GGA-PBE predicts that MgRh6P4 (space group P-6m2) has a density of states within about 0.4 eV of the Fermi level of 0.456 states/eV per atom.
GGA-PBE predicts that europium lead sulfide (EuPbS2) (space group R-3m, no. 166) (biaxially strained by -1.5% in the (0001) plane) has a largest spin moment on one atom of 6.581 μB, an energy relative to the unstrained cell of 3.240 meV/atom and a mean in-plane stress, positive in tension of -1.205 GPa.
PET-MAD-S 1.6 (machine-learned potential) gives ZnGeCS (space group Pmm2) a volume of 15.5 Å³/atom.
GGA-PBE gives the Mg-Bi compound Mg2Bi (space group P-6m2, no. 187) a density of states within about 0.2 eV of the Fermi level of 0.542 states/eV per atom, a mean Fermi velocity of 8.543 10⁵ m/s and an energy relative to the P6/mmm structure of -52.42 meV/atom.
PET-OMat-S (machine-learned potential) predicts that cubic CsPbI3 has a volume of 52.3 Å³/atom. Experimentally, CsPbI3 (Pnma) has a volume of 44.51 Å³/atom (295 K, diffraction).
GGA-PBEsol predicts that cubic SrF2 (space group Fm-3m, no. 225) (biaxially strained by -1% in the (110) plane) has a static permittivity of 6.9. Experiment gives unstrained SrF2 (fluorite, Fm-3m) a static permittivity of 6.5 (298 K).
GGA-PBE gives In2Ga5P7 (space group R3m) (+0.75% biaxial strain in the (0001) plane) a hole mass (harmonic mean over directions) of 0.197 m_e, an energy relative to the unstrained cell of 1.112 meV/atom and a mean in-plane stress, positive in tension of 1.145 GPa.
GGA-PBE gives cassiterite (SnO2) (TiO2 (rutile) type input geometry) a bulk modulus of 172 GPa. In experiments on it, the bulk modulus is 205 GPa.